Calculated properties

Ir3Pd5 in C2/c | r²SCAN | volume: 14.7 A^3/atom
MnCo4Ga3 in Pmmm | PBEsol | formation energy: -0.25 eV atom⁻¹
Ag2SiSSe2 in Cmc21 | PBEsol | volume: 22.5 A^3/atom
RbCrSe2 in R-3m, moments alternating up-down-up-down | PBEsol+SOC | net spin moment: 0.00 Bohr magnetons per atom
CrPt2Cd in P4/mmm | PBEsol | volume: 15.1 A^3/atom
R-phase BFO, under biaxial strain of +2% in the (11-20) plane, other dimensions fixed | HSE06 | theoretical minimum direct band gap: 3.671 eV | maximum local spin moment: 4.068 μB | strain energy: 5.825 meV/atom | mean biaxial stress (tension positive): 3.580 GPa; vs expt.: unstrained BiFeO3 (perovskite, R3c): ordered moment 3.7 μB (for Fe, neutron diffraction)
Y3InN2 in P63/mmc | PBEsol | density of states N(E) averaged over approximately E_F ± 0.4 eV: 0.412 states/eV per atom
Pt3Ni5Ge3Si5 in Cm, P = 3 GPa | r²SCAN+rVV10 | density of states N(E) averaged over approximately E_F ± 0.4 eV: 0.294 states/eV per atom
Pt5S2Se4Te4 in P3m1 | r²SCAN-L (remark: doubtful: it includes the strain energy of another functional's geometry) | formation energy: -0.34 eV atom⁻¹
Fe7Ni in Fm-3m | HSE06 (remark: not the ground state) | density of states N(E) averaged over approximately E_F ± 0.2 eV: 0.589 states/eV per atom | near-E_F spin polarization: -58.97 % | maximum local spin moment: 3.221 μB
CBr2Se4 in Pna21, P = 0.5 GPa | r²SCAN+D3(BJ) | volume: 26.0 A^3/atom; vs expt.: CBr2Se4 (Pna21) at ambient pressure: volume 26.82 Å³/atom (diffraction)
Hg2Zn5S5Se2 in R3m, +1.6% biaxial strain in the (0001) plane, other dimensions held | PBEsol | effective mass of electrons: 0.08 m0
Ta2VFe3 in R-3m, +1.5% biaxial strain parallel to (0001) | PBEsol+DMFT | largest paramagnetic-state d-shell local moment at long times: 0.393 μB | instantaneous d-shell moment (maximum over sites): 1.818 μB | mass enhancement factor: 1.352
Pt4MgGa5 in Cm, uniaxially strained by +2% along [001], zero transverse strain | MS-B86bl | density of states N(E) averaged over approximately E_F ± 0.2 eV: 0.263 states/eV per atom
NiCuPTe2 in Cmc21 | LDA | density of states N(E) averaged over approximately E_F ± 0.2 eV: 0.482 states/eV per atom
CsLaCdS3 in Cmcm | PET-MAD-S 1.6+D3(BJ) (machine-learned potential) (remark: without LO-TO splitting) | highest Γ-point phonon frequency: 284 cm-1
VMoB2 in P-1 | r²SCAN | density of states N(E) averaged over approximately E_F ± 0.4 eV: 0.434 states/eV per atom | configurational energy (Amm2 ordering taken as zero): 17.35 meV/atom
Ta4Nb3W in P4/mmm | r²SCAN | volume: 17.7 A^3/atom
A15 Cr3Ir, under biaxial strain of +3% in the (001) plane, other dimensions fixed | PBEsol | density of states N(E) averaged over approximately E_F ± 0.2 eV: 1.612 states/eV per atom | strain energy: 41.92 meV/atom | mean biaxial stress (tension positive): 17.94 GPa
MnTiCl6 in R-3, +3.38% [11-20]/[0001] shear strain | r²SCAN | maximum local spin moment: 4.475 μB | strain energy: 2.135 meV/atom | tangential stress: 0.888 GPa
Au2In2Bi in P-3m1 | r²SCAN | D_calc: 10.99 g/cm3 | average nearest-neighbour interatomic distance: 2.834 angstrom | a-axis lattice constant: 4.584 angstrom | unit-cell edge length c: 6.913 angstrom | mean Bi-site bond distance (CN = 6): 3.096 angstrom
SrCa5Pt3Li3 in Cm, P = 1 GPa | PBEsol (remark: doubtful: the average over energy may be far from the value at the Fermi level itself, and can even change the other way) | density of states N(E) averaged over approximately E_F ± 0.4 eV: 0.549 states/eV per atom
Ni3AuC in Pm-3m, on the lattice of Ni3AuO | HSE06 | density of states N(E) averaged over approximately E_F ± 0.2 eV: 0.231 states/eV per atom | near-E_F spin polarization: 27.28 % | maximum local spin moment: 0.328 μB
HfZrMo4O16 in C2 | PBEsol | effective mass of electrons: 1.61 m0
WTiIr2O8 in Cmm2, -0.5% biaxial strain parallel to (100) | r²SCAN | volume: 10.9 A^3/atom
TiWAl6 in C2/m, uniaxial strain ∥ [100]: -1% | EAM (force field) (remark: doubtful: it relaxed to a cell whose proportions differ from the given one's by over 8%) | volume: 16.8 A^3/atom
AlPbTe3 in P-31m | LDA | density of states N(E) averaged over approximately E_F ± 0.2 eV: 0.636 states/eV per atom
U2Rh2Sn in P4/mbm | PET-OMat-S (machine-learned potential) | volume: 20.7 A^3/atom
CdCuAs in I41md | PBEsol | D_calc: 7.535 g/cm3 | average nearest-neighbour interatomic distance: 2.532 angstrom | a-axis lattice constant: 3.876 angstrom | unit-cell edge length c: 14.72 angstrom | mean Cd-site bond distance (CN = 12): 3.044 angstrom
MgZn5Se2Te4 in P3m1 | PET-OMat-S (machine-learned potential) | C44: 16.49 GPa | polycrystalline Poisson's ratio ν (Hill average): 0.304 | longitudinal sound velocity v_l (polycrystalline): 3.738 km s⁻¹ | transverse sound velocity v_t of the polycrystalline aggregate: 1.985 km s⁻¹ | Θ_D (elastic): 216.6 K
Cu2CdSiSe3Te in Cm, at 0.5 GPa | HSE06 | theoretical E_g: 1.43 eV
SrPtH4 in Immm, +2.25% [001]/[100] shear strain | r²SCAN-L | directionally averaged hole effective mass (harmonic mean): 0.513 m0 | strain energy: 0.237 meV/atom | tangential stress: 0.269 GPa